First-principles data

r2SCAN run on beta-disilver telluride (P21/c) finished: mean atomic volume = 23.1 A^3/atom [experiment: volume 22.61 Å³/atom (diffraction)]
r2SCAN run on ZrRuB (P-62m) finished: volumetric mass density = 8.47 g cm⁻³, ΔE vs. competing phases = 56 meV per atom, cohesive energy Ec = 6.81 eV/atom, Fermi-level density of states = 0.28 per eV per atom
r2SCAN run on Zr4CuAl7 (P-3m1), (11-20) facet finished: specific surface energy = 1.78 J/m^2
r2SCAN+U run on CoPdO2 (C2/m) finished: formation energy from the elements = -0.84 eV/atom
r2SCAN run on Ca4Cu3Ga (Amm2), (001) facet finished: specific surface energy = 0.52 J/m^2
r2SCAN+rVV10 run on RbCaAl3Si5O16 (P3) finished: modulus of rigidity (G) = 33 GPa, modulus of elasticity in tension = 83 GPa
r2SCAN run on K7AgCrV8Te7O48 (P3), (10-11) facet, no spin finished: specific surface energy = 0.38 J/m^2
HSE06 run on Zn3InAl5Se12 (C2) finished: calculated VBM–CBM gap = 2.74 eV
PBEsol run on BaScGa (P-62m), (10-11) surface finished: specific surface energy = 0.64 J/m^2
r2SCAN+U run on MgTi2O4 (I41/a) finished: calculated VBM–CBM gap = 0.96 eV
r2SCAN run on Ta3Ge2C2 (P63/mmc), (0001) facet finished: work function φ = 5.52 eV
r2SCAN run on Ta5Mo2C5 (I4/mmm) finished: modulus of rigidity (G) = 186 GPa, modulus of elasticity in tension = 465 GPa
r2SCAN run on inverse Heusler Mn2CoSi finished: incompressibility = 168 GPa
r2SCAN run on Sr4AgO6 (C2/c) finished: formation energy from the elements = -2.21 eV/atom
r2SCAN run on Cu15Zr16N16S16 (R3m) finished: formation energy from the elements = -1.30 eV/atom
r2SCAN run on tetragonal molybdenum monoboride, H_i center finished: H–host binding energy for a single guest atom = -1.33 eV, effective volume of one added hydrogen atom = 2.7 Å3, H-induced change in net cell magnetic moment (one atom added) = 0.00 μ_B